First-principles data

PET-MAD-S 1.6 (machine-learned potential) run on monoclinic SrCaAgMg (space group Pm) finished: volume = 32.6 Å³ per atom
PBEsol run on tetragonal Rh2MnIn (space group P4/mmm), ferromagnetic alignment finished: volume = 14.8 Å³ per atom
PET-OMat-S (machine-learned potential) run on Fe14CoCd (space group Cmmm), +2.4% biaxial strain in the (001) plane finished: volume = 12.5 Å³ per atom
optPBE-vdW run on monoclinic Hf2S3 (space group C2/m) finished: volume = 20.0 Å³ per atom
PET-OMat-S (machine-learned potential) run on SrCoGaO6 (space group P-31c) finished: volume = 13.3 Å³ per atom
r2SCAN run on tetragonal Mn2Ga3 (space group P4/m), spin-unpolarized finished: volume = 12.9 Å³ per atom
PBEsol run on orthorhombic Hf6Co4Cu5Au (space group Amm2), uniaxially strained by -0.8% along [001] finished: volume = 15.2 Å³ per atom
vdW-DF-C09 run on PbZnSSe (space group P63mc) finished: volume = 28.3 Å³ per atom
MS0 run on Li3AcAs2 (space group P-3m1) finished: volume = 20.0 Å³ per atom
r2SCAN run on In5AlP4As2 (space group P3m1), +1% biaxial strain in the (11-20) plane finished: volume = 26.0 Å³ per atom
EAM (force field) run on tetragonal Fe3Co3Ni (space group I4mm), -2.4% (110) biaxial strain finished: volume = 11.2 Å³ per atom
MACE-MPA-0 (machine-learned potential) run on monoclinic Fe2Pt5Ni3 (space group C2/m), uniaxially strained by +1% along [010] finished: volume = 13.8 Å³ per atom
EAM (force field) run on rhombohedral Ti2Ta5 (space group R-3m) finished: volume = 17.9 Å³ per atom
SCAN run on Zr4TaN4 (space group I4/m) finished: volume = 12.9 Å³ per atom
HISS run on rhombohedral Ni3In2Sn3 (space group R-3m) finished: volume = 18.8 Å³ per atom
EAM (force field) run on hcp magnesium metal (space group P6_3/mmc), +1% (0001) biaxial strain finished: volume = 23.1 Å³ per atom [experiment: unstrained Mg (P63/mmc): volume 23.24 Å³/atom (diffraction)]
PBEsol run on trigonal FeCo2Pd (space group P3m1) finished: volume = 11.9 Å³ per atom
PBEsol run on monoclinic Sc5HfN6 (space group C2/m), uniaxially strained by -0.5% along [100] finished: volume = 11.1 Å³ per atom
PBEsol run on rhombohedral MgBe4SSe4 (space group R3m), +1% (10-10) biaxial strain finished: volume = 18.2 Å³ per atom
PBEsol run on TaMoN2 (space group P-6m2) finished: volume = 10.3 Å³ per atom
r2SCAN run on Cr6SnSi (space group P3) finished: volume = 12.4 Å³ per atom
PET-OMAD-S+D3(BJ) (machine-learned potential) run on triclinic C2H8ClN5O (space group P-1), uniaxially strained by -4.5% along [001] finished: volume = 9.2 Å³ per atom [experiment: unstrained C2H8ClN5O (P-1): volume 9.67 Å³/atom (120 K, diffraction)]
HSE06 run on orthorhombic Al5As3Se3 (space group Pmm2), P = 1 GPa finished: volume = 23.6 Å³ per atom
r2SCAN run on cubic Cs2InSbI6 (space group Fm-3m) finished: volume = 47.9 Å³ per atom